DFT results

high-temperature clinoenstatite (MgSiO3) in C2/c, (001) surface, 9.9 Å film
functional: revPBE
calculated lowest direct bandgap: 3.119 eV
measured: bulk MgSiO3 (enstatite, Pbca): band gap = 8.8 eV (300 K, normal-incidence specular reflectance)

Co₂PdNi in Pmmm, (110) facet, 4.2 Å film
functional: DFT (PBEsol)
net magnetic moment μ: 1.18 μB/atom

HfTiSi2 in P21/m, (010) surface, 3.7 Å film
functional: DFT (PBE)
work function: 3.87 eV

HfO2 in P42/nmc, Ta substituting for Hf, 1 in 8
functional: SevenNet-l3i5 (machine-learned potential)
ΔE_sub: 2.89 eV

RhCo in P-6m2
functional: DFT (PBEsol)
C12: 167.0 GPa
C13: 134.8 GPa
C33: 439.2 GPa
C44: 104.1 GPa
largest local spin magnetic moment μ_spin: 1.852 μ_B

Ti₃Co₃Ge₂Si in P3, neutral Co-on-Ti antisite defect, 27-atom cell, from the pure elements
functional: r²SCAN+rVV10
defect formation energy: 2.12 eV

PbSnSSe in R3m, neutral Sn-on-Se antisite, 28-atom cell, from the pure elements
functional: DFT (PBE)
defect formation energy: 2.03 eV

mitrofanovite Pt3Te4 in R-3m, neutral Te vacancy (site 1 of 2), 28-atom cell, Te-rich
functional: DFT (PBE)
defect formation energy: 2.08 eV

La₄Ti₃O₁₂ in R-3, Hf substitutional on La (6-fold site), 1 in 8
functional: DFT (PBE)
calculated widest band gap in the vicinity of the Fermi level: 2.663 eV
calculated energy gap between occupied and unoccupied states: 0.000 eV
measured: undoped La4Ti3O12 (R-3): band gap = 3.95 eV (powder, diffuse reflectance onset)

LaScGe₂Si₂ in P2
functional: DFT (PBE)
remark: doubtful: the cell and its end members may not have kept one structure
mixing enthalpy with respect to I-4m2 LaGeSi and I-4m2 ScGeSi: 66.89 meV atom⁻¹

Nb₂AsP in Imm2, (100) facet, 5.1 Å film
functional: DFT (PBE)
avg. NN distance rNN: 2.492 Å
film thickness (nucleus to nucleus): 3.669 Å
closest atom–atom distance: 2.372 Å

Si₂SnGe in Pmm2, neutral Si vacancy (next to 4 Sn), 24-atom cell
functional: r2SCAN meta-GGA
avg. 1NN radial relaxation around the defect (+ outward, − inward): -0.367 Å
largest atomic shift in the host crystal: 0.448 Å

InAlN₂ in R3m, (11-20) facet, 6.6 Å film
functional: DFT (PBEsol)
specific surface energy: 1.57 J/m2

rhombohedral sodium niobate in R3c, N substitutional on O, 16.7% N
functional: DFT (PBEsol)
total magnetic moment per cell: 1 μ_B
largest local spin magnetic moment μ_spin: 0.566 μ_B

hexagonal-diamond germanium in P6₃/mmc, (11-20) facet, 10.0 Å film, hydrogen-capped
functional: DFT (PBEsol)
film thickness t between the outermost non-hydrogen atom centers: 7.922 Å
closest contact distance among atoms other than hydrogen: 2.437 Å

antimony pentoxide in Cmcm, F substitutional on O (site 3 of 3), 1 in 30
functional: SevenNet-l3i5+D3(BJ) (machine-learned potential)
ΔE_sub: -0.31 eV